{"compound": "RhNb15N16", "space_group": "Fmm2", "method": "DFT-r2SCAN", "cell volume per atom [Å^3/atom]": 10.7}
{"compound": "tetragonal SrNi4Zn8 intermetallic", "space_group": "I4/mmm", "method": "DFT-r2SCAN", "cell volume per atom [Å^3/atom]": 14.3}
{"compound": "chalcopyrite zinc tin phosphide", "method": "HSE06+D3", "cell volume per atom [Å^3/atom]": 21.9}
{"compound": "tetragonal Ba3InSe4Cl", "space_group": "I4/mcm", "method": "r2SCAN+rVV10", "cell volume per atom [Å^3/atom]": 30.6, "experiment": "volume = 30.39 Å³/atom (153 K, diffraction)"}
{"compound": "orthorhombic NbMo2Re intermetallic", "space_group": "Immm", "method": "DFT-r2SCAN", "cell volume per atom [Å^3/atom]": 15.9}
{"compound": "tetragonal magnesium niobate (MgNb2O6)", "space_group": "P4_2/mnm", "system": "treated as non-magnetic", "method": "r2SCAN+rVV10", "cell volume per atom [Å^3/atom]": 11.3, "experiment": "MgNb2O6 (Pbcn): volume = 11.31 Å³/atom (diffraction)"}
{"compound": "fcc nickel", "system": "treated as non-magnetic", "method": "r2SCAN+rVV10", "cell volume per atom [Å^3/atom]": 10.3, "experiment": "Ni (Fm-3m): volume = 10.94 Å³/atom (diffraction)"}
{"compound": "rhombohedral germanium telluride", "system": "treated as non-magnetic", "method": "r2SCAN+rVV10", "cell volume per atom [Å^3/atom]": 27.2, "experiment": "GeTe (Fm-3m): volume = 26.81 Å³/atom (diffraction)"}
{"compound": "orthorhombic cyanogen (C2N2)", "space_group": "Pbca", "method": "DFT-r2SCAN", "cell volume per atom [Å^3/atom]": 17.6}
{"compound": "Bi6NpO12", "space_group": "R-3", "method": "DFT-r2SCAN", "cell volume per atom [Å^3/atom]": 16.3}
{"compound": "cubic sodium europium osmium hydride (NaEuOsH6)", "space_group": "F-43m", "method": "DFT-r2SCAN", "cell volume per atom [Å^3/atom]": 10.5}
{"compound": "tetragonal TlAg16Ga7Al8S32", "space_group": "I-4", "method": "r2SCANh", "cell volume per atom [Å^3/atom]": 21.6}
{"compound": "orthorhombic scandium hafnium nitride (Sc4HfN5)", "space_group": "Immm", "method": "DFT-PBEsol", "cell volume per atom [Å^3/atom]": 11.2}
{"compound": "trigonal Nb3W2Mo4 intermetallic", "space_group": "P-3m1", "method": "DFT-r2SCAN", "cell volume per atom [Å^3/atom]": 16.4}
{"compound": "cubic magnesium silicide (MgSi23)", "space_group": "Pm-3n", "method": "DFT-r2SCAN", "cell volume per atom [Å^3/atom]": 22.1}
{"compound": "YSbSe3", "space_group": "Pnma", "method": "r2SCAN+D4", "cell volume per atom [Å^3/atom]": 26.1}